How well do first-principles methods describe K3GdSi2O7 (P63/mcm)?

### Volume
| source | value | notes |
|---|---|---|
| DFT (r2SCAN) | 15.85 Å³/atom | calculated |
| expt. | 15.82 Å³/atom | diffraction |